DFT results

We ran DFT-PBEsol on Ba3CaFe2Se9 (space group P3m1, No. 156) (remark: not the ground state) and found that its frequency of the lowest Γ-point optical mode (negative values denote imaginary frequencies) is -76.17 cm⁻¹.
When RbZnP (space group P63/mmc, No. 194) is calculated with MACE-MPA-0 (machine-learned potential), the isotropic shear modulus μ (Hill approximation) is 21.93 GPa, the Young's modulus E in the Hill approximation is 54.10 GPa, the stiffness matrix element C11 is 95.59 GPa, the stiffness matrix element C12 is 36.69 GPa, the stiffness matrix element C13 is 9.02 GPa and the stiffness matrix element C33 is 41.27 GPa.
When CrAlH6 (space group R-3, No. 148) is calculated with hybrid DFT (HSE06), the largest local spin magnetic moment μ_spin is 2.414 μ_B.
When ZrSi2C3 (space group Imm2, No. 44) (under biaxial strain of -3.6% in the (100) plane, other dimensions fixed) is calculated with PET-MAD-S 1.6 (machine-learned potential), the E_strain is 48.25 meV per atom and the mean in-plane stress σ∥ (positive = tensile) is -19.29 GPa.
When TaNiGa (space group P-62m, No. 189) is calculated with DFT-PBEsol (remark: without LO-TO splitting), the top zone-centre optical mode is 292 cm⁻¹.
When NaAlSnSe4 (space group I-4) is calculated with AM05 (remark: doubtful), the directionally averaged hole effective mass (harmonic mean) is 1.681 mₑ.
We ran CHGNet 0.3.0 (machine-learned potential) on Sn2ZnN (space group P63/mmc, No. 194) (lattice fixed to that of Ti2ZnN) (remark: without LO-TO splitting) and found that its top zone-centre optical mode is 341 cm⁻¹.
When HfSiO4 (space group F-43m) is calculated with DFT (LDA), the formation energy is -3.2 eV per atom. As measured, HfSiO4 (I41/amd) has a formation enthalpy of -2050 kJ/mol (powder, 298 K, drop solution calorimetry).
When PdIn (space group P63/mmc, No. 194) is calculated with SevenNet-0 (machine-learned potential), the formation energy is -0.5 eV per atom. In the lab, PdIn (Pm-3m) shows a formation enthalpy of -122.8 kJ/mol (powder, 320 K, liquid-tin solution calorimetry).
When CeAgO (space group P4/nmm, No. 129) is calculated with MACE-MPA-0 (machine-learned potential), the V/N is 20 A^3/atom.
We ran HISS on SrAgO2 (space group P4/mmm, No. 123) (-0.8% uniaxial strain parallel to [001]) and found that its V/N is 15 A^3/atom.
When NaAu (sodium auride) (space group Fm-3m, No. 225) is calculated with ωB97X, the computed Eg^dir is 5.476 eV.
We ran DFT (r2SCAN) on MnPtF6 (space group R-3, No. 148) and found that its V/N is 13 A^3/atom. As measured, MnPtF6 (R-3) has a volume of 13.30 Å³/atom (diffraction).
When ordered In2As0.5P0.5Bi (space group I-4, No. 82) is calculated with DFT-PBEsol, the isotropic shear modulus μ (Hill approximation) is 20.84 GPa, the Young's modulus E in the Hill approximation is 54.37 GPa, the highest Γ-point phonon frequency of the simulation cell is 293.1 cm⁻¹, the enthalpy of mixing ΔH_mix from the I-42d end members In2AsBi and In2PBi is 0.460 meV per atom, the Poisson's ratio (Voigt–Reuss–Hill average) is 0.304 and the aggregate compressional wave velocity VP is 3.398 km s⁻¹.
We ran MS0 on chalcopyrite zinc silicon nitride and found that its formation energy is -0.8 eV per atom.
We ran SCAN on ordered Sr0.25Ca0.75S (space group P4/mmm, No. 123) and found that its computed energy band gap is 2.8 eV.
We ran HSE12s on Ga2InN2Sb (space group Cm, No. 8) (remark: doubtful: it relaxed to a cell whose proportions differ from the given one's by over 8%) and found that its electronic density of states near the Fermi level (within about 0.2 eV) is 0.138 states/eV per atom.
We ran HISS on HfGeP (space group P4/nmm, No. 129) and found that its incompressibility is 135 GPa.
We ran DFT-PBEsol on TaNi2 (space group Fd-3m) and found that its V/N is 12 A^3/atom. Experimentally, TaNi2 (I4/mmm) has a volume of 13.11 Å³/atom (diffraction).
When Rb2AgAuTe2 (space group P-6m2) is calculated with MACE-MPA-0 (machine-learned potential), the incompressibility is 24 GPa.
We ran DFT (r2SCAN) on Y2AuAg3 (space group P4mm, No. 99) and found that its V/N is 21 A^3/atom.
We ran MACE-MPA-0 (machine-learned potential) on Sc5InN6 (space group P2/m, No. 10) and found that its V/N is 12 A^3/atom.
When InGaO3 II (+0.8% (11-20) biaxial strain) is calculated with CAM-B3LYP, the computed energy band gap is 6.3 eV. Measurements on unstrained InGaO3 (β-Ga2O3 type, C2/m) find a band gap of 3.3 eV (approximate).
We ran DFT (r2SCAN) on AuAg2Sn (space group P3m1, No. 156) and found that its formation energy is 0.1 eV per atom.
We ran DFT (r2SCAN) on NaAg2Cl3 (space group I4/mmm, No. 139) and found that its formation energy is -1.1 eV per atom.
When Al7N3Sb4 (space group R3, No. 146) (lattice fixed to that of Ga7N3Sb4) is calculated with hybrid DFT (HSE06), the computed Eg^dir is 1.485 eV.
We ran DFT (r2SCAN) on HfSi2GeS8 (space group Cmm2, No. 35) and found that its crystal density is 4.042 g/cm3, its mean nearest-neighbor separation is 2.296 Å, its unit cell dimension a is 8.084 Å, its cell length b is 8.123 Å, its lattice constant c is 7.055 Å and its first-shell ⟨d⟩ at the S site is 2.443 Å.
We ran r2SCAN+D3(BJ) on Hf2SnS2Se4 (space group P3m1) (+1% uniaxial strain along [11-20]) and found that its unit cell dimension a is 3.733 Å, its lattice constant c is 18.31 Å, its crystal density is 6.394 g/cm3, its mean nearest-neighbor separation is 2.622 Å, its shortest bond length from Se to its first coordination sphere is 2.659 Å and its longest center-to-vertex distance in the Se coordination polyhedron is 2.689 Å.
We ran DFT-PBEsol on Cu2ZrS3 (space group C2/m, No. 12) and found that its V/N is 18 A^3/atom.
When In3AlP3As (space group Amm2) is calculated with r2SCAN+D3(BJ)-ATM (remark: without LO-TO splitting), the top zone-centre optical mode is 405 cm⁻¹.
We ran DFT-PBEsol on Ti2ZnNi3Al2 (space group P-4m2, No. 115) and found that its stiffness matrix element C33 is 208.1 GPa, its stiffness matrix element C44 is 109.3 GPa, its Poisson's ratio (Voigt–Reuss–Hill average) is 0.322, its aggregate compressional wave velocity VP is 6.302 km s⁻¹, its polycrystalline transverse sound velocity is 3.229 km s⁻¹ and its θD from the mean sound velocity is 460.0 K.
We ran PET-OMAD-S (machine-learned potential) on SrCu2SiS4 (space group I-42m, No. 121) and found that its V/N is 19 A^3/atom.